First-principles data

ZnLa2SiO6 [R-3] by SCAN0 -> computed band gap 6.85 eV
body-centered cubic aluminium by r2SCAN -> electronic DOS in a window of about ±0.2 eV centered on the Fermi energy 0.392 states/eV per atom, isotropically averaged Drude plasma energy 13.61 eV, ⟨ρλ⟩ (orientational average) 4.598 10⁻¹⁶ Ω m², total energy with respect to the face-centered cubic phase 119.9 meV per atom; vs measured: Al (Fm-3m): plasma energy = 15.1 eV (Drude plasma energy), product of resistivity and mean free path = 7.6 10⁻¹⁶ Ω m² (single crystal, by Fuchs' model, residual resistivity against thickness)
BeHgCdTe3 [Imm2], on the lattice of BeHgZnTe3 by PBEsol -> min. optical phonon freq. at Γ (imag. as negative) 13.27 cm⁻¹
BaCN2 [R-3m] by LC-ωPBE -> computed minimum direct energy gap 10.37 eV
NbVAu2 [P4/mmm], +1.5% biaxial strain in the (110) plane by HSE06 -> min. optical phonon freq. at Γ (imag. as negative) 65.96 cm⁻¹
niobium hydride (Nb2H) [C222] by SOGGA -> electronic DOS in a window of about ±0.2 eV centered on the Fermi energy 0.592 states/eV per atom, average v_F 5.000 10⁵ m/s, shear modulus (VRH average) 41.29 GPa, Hill-averaged Young's modulus 115.6 GPa, isotropically averaged Drude plasma energy 6.238 eV, ⟨ρλ⟩ (orientational average) 7.876 10⁻¹⁶ Ω m²
ordered Cd0.75Zn0.25S [R3m] by rMS-RPBEl (remark: doubtful: it includes the strain energy of another functional's geometry) -> E_form -0.56 eV per atom
CsCl-type LuPd [Pm-3m] by LDA -> electronic DOS in a window of about ±0.2 eV centered on the Fermi energy 0.525 states/eV per atom, average v_F 8.087 10⁵ m/s
YLu2ScO6 [P1] by PBEsol (remark: without LO-TO splitting) -> ω_max(Γ) 642 cm⁻¹
LaYGeSe [R3m] by r2SCAN -> E_form -1.65 eV per atom
magnesium lead tin telluride (MgPb3SnTe5) [R3m] by B3LYP -> computed band gap 1.47 eV
Ta-Rh compound Ta4Rh [I4/m] by r2SCAN+SOC -> cell volume per atom 17.1 Å³/atom
ordered Ba0.5Ca0.5As [P-6m2], uniaxially strained by +1% along [1-100] by SG4 (remark: without LO-TO splitting) -> ω_max(Γ) 222 cm⁻¹
Ta5Al [Cmmm] by HISS -> electronic DOS in a window of about ±0.2 eV centered on the Fermi energy 0.789 states/eV per atom
hafnium gallium nitride (Hf2GaN) [P63/mmc], uniaxially strained by +1% along [1-100] by HSE06 -> computed band gap 0.00 eV
TaMoS3Te [P3m1], -1% biaxial strain in the (0001) plane by r2SCAN+SOC (remark: doubtful: a missing or small moment may come from starting with too little spin, or none) -> magnetic moment 0.01 μB/atom
ordered HgTe0.25S0.75 [P-43m] by PBEsol -> shear modulus (VRH average) 13.80 GPa, Hill-averaged Young's modulus 38.15 GPa, frequency of the highest optical mode at Γ in the computed cell 246.7 cm⁻¹, mixing energy relative to HgTe and HgS in the F-43m structure 24.06 meV per atom, Voigt-Reuss-Hill Poisson ratio ν_VRH 0.383, longitudinal sound speed in the polycrystalline material 3.069 km/s
tantalum monoboride [Cmcm] by rev-vdW-DF2 -> min. optical phonon freq. at Γ (imag. as negative) 165.1 cm⁻¹
Ti2MoGe2Si4 [C222] by optPBE-vdW -> electronic DOS in a window of about ±0.2 eV centered on the Fermi energy 0.324 states/eV per atom
SrSiP2 [I-42d] by PET-OMat-S (machine-learned potential) -> C44 24.14 GPa, frequency of the highest optical mode at Γ in the computed cell 470.5 cm⁻¹, Voigt-Reuss-Hill Poisson ratio ν_VRH 0.298, longitudinal sound speed in the polycrystalline material 5.149 km/s, S-wave velocity of the polycrystalline material 2.761 km/s, elastic Debye temperature θ_D 321.9 K
ZnFeSe2 [P-4m2] by sX-LDA (remark: not the ground state) -> largest on-site spin moment 3.822 Bohr magnetons
CsRb5Au4I2 [C2] by DD-r2SCANH -> computed band gap 4.41 eV
nickel platinum boride (NiPt2B3) [C2/m] by HISS -> cell volume per atom 10.4 Å³/atom
Ta3Tl [P4/mmm], at 3 GPa by HISS -> cell volume per atom 18.4 Å³/atom
Zr-Pd-Ni-Al compound Zr2PdNi3Al2 [P3m1] by PBEsol -> cell volume per atom 14.9 Å³/atom
MgCdZn4S6 [P3m1] by HSE06 -> computed minimum direct energy gap 2.864 eV
MgScB4 [Pmma], 2 + 2 superlattice by LDA -> electronic DOS in a window of about ±0.4 eV centered on the Fermi energy 0.187 states/eV per atom
La-Cu compound LaCu3 [R-3m], cell parameters taken from SrCu3 by r2SCAN -> ab-plane ρ × λ 10.34 10⁻¹⁶ Ω m², ρλ along the c-axis 15.46 10⁻¹⁶ Ω m²
B2Al4P5As [P3m1], biaxial ε_∥ = +1.5%, (0001) plane by N12 -> energy relative to the unstrained structure 4.574 meV per atom, mean in-plane stress σ_∥ (positive = tensile) 2.881 GPa
yttrium copper selenide (YCuSe2) [C2/m] by r2SCAN -> electron effective mass m* 0.91 m₀
Sn3S5Se [P31m] by PET-OMAD-S+D3(BJ) (machine-learned potential) (remark: without LO-TO splitting) -> ω_max(Γ) 325 cm⁻¹
Cu2HgBr2I2 [P1] by TM -> direction-averaged hole mass m_h (harmonic mean) 0.734 m₀